MgBe2S3 [R3m], P on S's site by the study of a defect (r2SCAN, along one configuration coordinate) → Huang–Rhys parameter S of the defect center 15.3, room-temperature linewidth of the acceptor emission band 0.48 eV
Ga5IrReSi [#12], (110)-oriented surface by r²SCAN → work function φ 4.38 eV
Sc6Se5S [C2/m] by r²SCAN → G 51 GPa, modulus of elasticity 128 GPa
Sr2C3 [C2/m] by r2SCAN+rVV10 → atomic volume 17.2 Å^3/atom
α-Zn2V2O7 [C2/c] by r²SCAN → bulk modulus B_0 62 GPa [lab value: bulk modulus 58 GPa (powder, synchrotron XRD under pressure)]
Sr3B2O6 [#167] by r2SCAN+rVV10 → crystal density 4.33 g cm⁻³, formation energy with respect to competing phases -87 meV/atom, crystal binding energy relative to isolated atoms 6.38 eV atom⁻¹
HfPb2O6 [#13] by HSE06 → calculated VBM–CBM gap 1.73 eV
PbSi3C4 [#215] by r²SCAN → ΔE_f 0.30 eV atom⁻¹
Mo2Cs3O8 [#12] by r2SCAN+U (remark: the magnetic order is undecided) → largest site-resolved magnetic moment 0.42 μB, saturation magnetic polarisation J_s 0.04 T, energetic preference for ferromagnetism over the lowest-lying alternative ordering 0.0 meV per magnetic atom
GdNaGe38Se32S8 [#1] by r²SCAN (remark: the magnetic order is undecided) → largest site-resolved magnetic moment 6.97 μB, saturation magnetic polarisation J_s 0.04 T, energetic preference for ferromagnetism over the lowest-lying alternative ordering 0.0 meV per magnetic atom
Nb2Si [I4/mcm] by r²SCAN → atomic volume 16.3 Å^3/atom
Cd3O2S [#9] by r²SCAN → calculated minimum direct energy gap 0.42 eV